CdZnC$_4$N$_4$S$_4$ (#82) by PBEsol -> lattice constant a 11.03 Å, c lattice constant 4.681 Å [experimental value: a = 11.135, c = 4.376 Å (X-ray diffraction)]
LaSi$_2$TaO$_8$ (#119) by r2SCAN -> lattice constant a 6.880 Å, c lattice constant 5.985 Å
In$_2$NP (#160) by PBEsol -> lattice constant a 3.818 Å, c lattice constant 19.15 Å
WMoSSe3 (P3m1), P substituting for Se (site 3 of 3), under -2% of biaxial strain in the (0001) plane, 1 in 12 by PBE+D3(BJ) -> lattice constant a 3.180 Å, c lattice constant 12.45 Å, mean distance between the dopant and its 3 nearest neighbours 2.419 Å, volumetric strain based on volume per atom -1.808 %
CaGa (#63), Sn atom occupying a Ga lattice site, x_Sn = 12.5% by PBEsol -> lattice constant a 4.165 Å, length of lattice vector b 11.36 Å, c lattice constant 4.340 Å, mean distance between the dopant and its 2 nearest neighbours 2.775 Å, volumetric strain based on volume per atom 3.540 %
full-Heusler Co$_2$FeAl by PBEsol -> lattice constant a 5.625 Å [experimental value: a = 5.73 Å (bulk)]
HfTiSi$_2$ (#11), Zr atom occupying a Hf lattice site, with 12.5% zirconium and +3% equibiaxial strain parallel to (100) in the ordered crystal's frame by PBE -> lattice constant a 5.064 Å, length of lattice vector b 3.830 Å, c lattice constant 6.963 Å, mean distance between the dopant and its 7 nearest neighbours 2.760 Å, volumetric strain based on volume per atom 0.153 %
Ga$_3$NAs$_2$ (#156), Si atom occupying an As lattice site (site 1 of 2), 1-in-8 replacement by LDA -> lattice constant a 3.689 Å, c lattice constant 9.237 Å, mean distance between the dopant and its 4 nearest neighbours 2.317 Å, volumetric strain based on volume per atom -0.629 %
WMoSe$_2$Te$_2$ (#187), Bi atom occupying a Te lattice site, 1-in-8 replacement by rev-vdW-DF2 -> lattice constant a 3.390 Å, c lattice constant 13.78 Å, mean distance between the dopant and its 3 nearest neighbours 2.881 Å, volumetric strain based on volume per atom -0.086 %
bcc Ta, substitutional Zr atom, 1-in-32 replacement by PBE -> lattice constant a 3.327 Å, mean distance between the dopant and its 8 nearest neighbours 2.926 Å, volumetric strain based on volume per atom 0.617 %
Ta$_2$S$_5$ (#59) by PBEsol -> lattice constant a 4.612 Å, length of lattice vector b 14.91 Å, c lattice constant 5.194 Å, D$_{calc}$ 4.855 g cm⁻³, average distance from each atom to its closest neighbor 2.264 Å, smallest interatomic separation 2.154 Å
CdZn$_2$O$_3$ (#156) by PBE -> lattice constant a 3.357 Å, c lattice constant 8.415 Å
open-framework Si (Si24) (Cmcm) by PBE -> lattice constant a 3.857 Å, length of lattice vector b 10.76 Å, c lattice constant 12.76 Å [experimental value: a = 3.818, b = 10.692, c = 12.637 Å (powder X-ray diffraction, on the paper's own axes)]
WGe$_2$ (#139) by PBEsol -> lattice constant a 3.306 Å, c lattice constant 8.197 Å, D$_{calc}$ 12.20 g cm⁻³, average distance from each atom to its closest neighbor 2.678 Å, smallest interatomic separation 2.671 Å [experimental value: a = 3.32, c = 8.192 Å (MoSi2 type, Ge-rich limit of homogeneity range, quenched from 77 kbar synthesis, X-ray powder diffraction), density 12.1 g/cm³ (MoSi2 type, X-ray density, Ge-rich limit of homogeneity range, X-ray powder diffraction)]
Pt$_3$S$_2$Se$_4$ (#164), I atom occupying a Se lattice site (site 2 of 2), 1-in-16 replacement by PBE+D3(BJ) -> lattice constant a 3.714 Å, c lattice constant 14.58 Å, mean distance between the dopant and its 3 nearest neighbours 2.694 Å, volumetric strain based on volume per atom 2.237 %
osbornite (TiN), Mn atom occupying a Ti lattice site, 1-in-16 replacement by PBEsol -> lattice constant a 4.202 Å, mean distance between the dopant and its 6 nearest neighbours 2.097 Å, volumetric strain based on volume per atom -0.310 %
Pt4S3Se5 (P3m1) by rev-vdW-DF2 -> lattice constant a 3.706 Å, c lattice constant 19.86 Å
CaCdMo2O8 (I-4), Nb substituting for Mo (site 2 of 2), 1 in 4 by PBEsol -> lattice constant a 5.216 Å, c lattice constant 11.06 Å, mean distance between the dopant and its 4 nearest neighbours 1.868 Å, volumetric strain based on volume per atom -0.041 %
Cd$_5$SeTe$_4$ (#8) by r2SCAN -> lattice constant a 7.934 Å, length of lattice vector b 4.581 Å, c lattice constant 18.87 Å
BaSnHf$_2$O$_6$ (#25) by PBEsol -> lattice constant a 4.134 Å, length of lattice vector b 8.261 Å, c lattice constant 4.154 Å, D$_{calc}$ 8.299 g cm⁻³, average distance from each atom to its closest neighbor 2.154 Å, average distance from Hf to its 6 nearest neighbors 2.080 Å
WMo$_2$C$_3$ (#187), Nb atom occupying a Mo lattice site, 1-in-8 replacement by r2SCAN -> lattice constant a 2.924 Å, c lattice constant 8.503 Å, mean distance between the dopant and its 6 nearest neighbours 2.234 Å, volumetric strain based on volume per atom 0.831 %
Al5P4As (Imm2) by r2SCAN -> lattice constant a 3.899 Å, length of lattice vector b 19.49 Å, c lattice constant 5.509 Å, D$_{calc}$ 2.647 g cm⁻³, average distance from each atom to its closest neighbor 2.377 Å, smallest interatomic separation 2.368 Å
Hf$_5$Zr$_2$N$_7$ (#166) by PBE -> lattice constant a 3.218 Å, c lattice constant 55.44 Å
GeSi5N8 (I-4), Ga substituting for Si (site 1 of 2), 1 in 10 by PBEsol -> lattice constant a 6.522 Å, c lattice constant 6.633 Å, mean distance between the dopant and its 4 nearest neighbours 1.922 Å, volumetric strain based on volume per atom 2.008 %
InGa$_2$NAs$_2$ (#156) by PBEsol -> lattice constant a 3.843 Å, c lattice constant 9.440 Å
NbW$_3$Se$_8$ (#25), P atom occupying a Se lattice site (site 1 of 4), x_P = 6.25% by r²SCAN+rVV10 -> lattice constant a 3.350 Å, length of lattice vector b 12.89 Å, c lattice constant 5.801 Å, mean distance between the dopant and its 3 nearest neighbours 2.408 Å, volumetric strain based on volume per atom -0.906 %
Mg$_2$GeHfO$_6$ (#146), Ga atom occupying a Hf lattice site, 1-in-4 replacement by r2SCAN -> lattice constant a 5.109 Å, c lattice constant 13.78 Å, mean distance between the dopant and its 6 nearest neighbours 2.013 Å, volumetric strain based on volume per atom -1.283 %
Cs$_2$CrS$_2$ (#72), Br atom occupying a S lattice site, x_Br = 12.5% by PBEsol -> lattice constant a 7.262 Å, length of lattice vector b 13.69 Å, c lattice constant 6.519 Å, mean distance between the dopant and its 2 nearest neighbours 3.152 Å, volumetric strain based on volume per atom 3.763 %
SrCaTi2O6 (I-42m) by PBEsol -> lattice constant a 5.413 Å, c lattice constant 7.814 Å
HfTe$_2$, Sb atom occupying a Te lattice site in a sheet, 1-in-24 replacement by PBE -> lattice constant a 3.975 Å, thickness d from the bottommost to the topmost atom 3.615 Å, mean distance between the dopant and its 3 nearest neighbours 2.870 Å, relative variation of the area per atom -0.396 %
β-GaSe, at a (0001) biaxial strain of +2.4% by PBE+D3(BJ) -> lattice constant a 3.868 Å, c lattice constant 15.86 Å [experimental value: unstrained GaSe (P63/mmc): a = 3.742, c = 15.919 Å (diffraction)]
pyrite-type CuSe$_2$, Fe atom occupying a Cu lattice site, 1-in-8 replacement by PBEsol (remark: doubtful) -> lattice constant a 6.005 Å, mean distance between the dopant and its 6 nearest neighbours 2.370 Å, volumetric strain based on volume per atom -2.115 %